DFT results

Ti3Fe3Ir3In2Ga (space group Imm2)
functional: r2SCAN+rVV10
cell volume per atom: 14 Å³/atom

ScHf3Nb2 (space group P-62m)
functional: MACE-MPA-0 (machine-learned potential)
cell volume per atom: 21 Å³/atom

Sr2PdH4 (space group I4/mmm)
functional: PET-MAD-S 1.6 (machine-learned potential)
cell volume per atom: 15 Å³/atom

CuTlSe2 (space group P-4m2)
functional: r2SCAN
cell volume per atom: 26 Å³/atom
measured: CuTlSe2 (I-42d): volume 24.81 Å³/atom (diffraction)